Formula, Space group, Case, Theory, Volume [Å³ per atom], expt.
CuHgAlTe3, P2221, -, HSE06, 30.1, -
Ga5As5H5I2BrCl2, P3m1, -, HSE06+D3, 22.1, -
HfTi3P4, P3m1, -, r2SCAN, 16.1, -
Zn5O8H8Br6, P-1, -, r²SCAN+rVV10, 14.3, -
NiAs-type AlAs, -, -, r2SCAN, 18.1, AlAs (F-43m): volume 22.67 Å³/atom (diffraction)
Ra2ZrTiO6, Fm-3m, -, HSE06, 14.0, -
Ni3InGa2, P212121, -, PBEsol, 13.3, -
TmB3O6, Ibam, -, r2SCAN, 9.5, -
ReOs3Si4, R3, -, r2SCAN, 13.4, -
Cd3O2Se, Pnma, no spin, r²SCAN+rVV10, 20.1, -
Nb8C7, Fm-3m, -, r2SCAN, 11.9, -
AgAuSb2Te4, C2/c, -, r2SCAN, 31.7, -
W2Si3As3S4, P-6, -, r²SCAN+rVV10, 21.3, -
Ag3CuO6, P1, -, r²SCAN+U, 11.9, -
ScTh2O2S3, I4/mmm, -, r²SCAN+rVV10, 18.6, -
WMoTe4, P-6m2, -, HSE06+D3, 23.7, -
Cu4Si5S8, I-4, -, HSE06, 26.5, -
VTcN4H4, Pm, -, r²SCAN+rVV10, 7.8, -
Cu2HgTiSe4, P-42m, -, r2SCAN, 25.1, -
Sr3NiO4, Pmmm, -, r²SCAN+rVV10, 14.7, -
RbNaHgSnTe4, C2, -, r2SCAN, 38.9, -
Hf3CoIr2Bi3, Imm2, -, r2SCAN, 21.2, -
KLuMg6Se2S6, R-3m, -, HSE06, 24.1, -
HfTiSn2O6, R-3, -, r2SCAN, 13.1, -